Calculated properties

With r²SCAN, we obtain for the point defect Cd(Al) (site 2 of 2) in D022 NbAl3 (I4/mmm) (1 out of 27) a density of states within about 0.4 eV of the Fermi level of 0.208 states/eV per atom. Calculations on the (100) surface of Ag8Sn3 (C2/m) (4.5 Å film) with r²SCAN yield a surface energy of 0.85 J/m². With r²SCAN, we obtain for the point defect V(Si)[0] (next to 3 Co, 4 Hf, 1 Si and 1 Zr) in Hf2ZrCo2Si3 (Cmcm) (48-atom host supercell) a mean outward shift of the defect site's first shell of neighbours of -0.044 Å and a largest shift of a host atom of 0.249 Å. Calculations on CrN (I4/m) with SOGGA (remark: doubtful: it includes the strain energy of another functional's geometry) yield a formation energy of -0.59 eV per atom. In experiments on CrN (Fm-3m), the formation enthalpy is -121 kJ/mol (298 K). With r²SCAN+SOC, we obtain for CuSiAsS (11-20) (R3m) (5.6 Å thick film) a theoretical band gap of 0.00 eV. Calculations on HfNi3Ge2 (P63/mmc) with r²SCAN yield a formation energy of -0.47 eV per atom. With vdW-DF2, we obtain for the point defect W(Rh) (12-fold site) in Rh2Al5 (P63/mmc) (1 out of 8) (remark: doubtful: it includes the strain energy of another functional's geometry) a substitution energy of 2.56 eV. With r²SCAN+D3(BJ), we obtain for HfZrVTe6 (R3) a magnetic moment of 0.19 μB per atom. With HSE06, we obtain for the (11-20) surface of Sc4InSnC2 (P-6m2) (5.0 Å film) a theoretical band gap of 0.00 eV. Calculations on the point defect Bi(Si) in orthorhombic Cu2ZnSiSe4 (1 out of 4) with LDA (remark: doubtful: it includes the strain energy of another functional's geometry) yield a substitution energy of 1.72 eV. With r²SCAN+rVV10, we obtain for the point defect V(W)[0] (site 2 of 4) in W4MoS7Se3 (Cm) (30-atom host supercell) a mean outward shift of the defect site's first shell of neighbours of 0.028 Å and a largest shift of a host atom of 0.262 Å. With vdW-DF-C09, we obtain for a (100) film of VZnGa2 (approximately 9 Å thick, with Ti on the outermost V sites) a work function of 4.13 eV. With r²SCAN+SOC, we obtain for the point defect Ba(Pt)[0] (6-fold site) in Ba3Pt7Sn2 (C2/m) (36-atom cell, μ_i = μ_i(pure element)) (remark: doubtful: it includes the strain energy of another functional's geometry) a formation energy of 2.23 eV. With PBEsol, we obtain for the point defect Ag(Pt) in Sr2CaPt6PdB2 (C2/m) (1 out of 18) a substitution energy of 1.37 eV. Calculations on L12 Ni3Ge with r²SCAN yield a volume of 11.0 Å³ per atom. With PBEsol, we obtain for SrMgIrGe2 (I-4m2) a density of states within about 0.4 eV of the Fermi level of 0.558 states/eV per atom. Calculations on the point defect Cu(Hg) in CsLiHgSe2 (Cmme) (1 out of 6) with PBEsol yield a theoretical widest gap near the Fermi level of 1.955 eV and a theoretical gap between filled and empty levels of 0.000 eV. Calculations on a neutral Cu-on-Al antisite in CuGaAl (P4/nmm) (24-atom cell) with HSE06 yield a density of states within about 0.4 eV of the Fermi level of 0.257 states/eV per atom. With LDA, we obtain for YRhPdIn (F-43m) a theoretical band gap of 0.00 eV. With PET-OMat-S (machine-learned potential), we obtain for Al substituting for Pb in PbHfO3 (R3c) (1 in 6) a substitution energy of -0.68 eV. With LDA, we obtain for PdNi5 (10-10) (P-3m1) (6.6 Å thick film) (remark: doubtful: it includes the strain energy of another functional's geometry) a surface energy of 2.51 J/m². Calculations on RbLiBr2 (001) (Immm) (7.7 Å thick film) with optB88-vdW yield an ionization energy of 6.28 eV. Calculations on Ag substituting for Cd (site 3 of 4) in Cd4Zn4Se7Te (P3m1) (1 in 12) with MACE-MPA-0 (machine-learned potential) yield a substitution energy of 0.67 eV. With SevenNet-l3i5 (machine-learned potential), we obtain for cotunnite (PbCl2) (remark: doubtful: it relaxed to a cell whose proportions differ from the given one's by over 8%) a volume of 30.6 Å³ per atom. In the lab, it shows a volume of 25.91 Å³/atom (diffraction).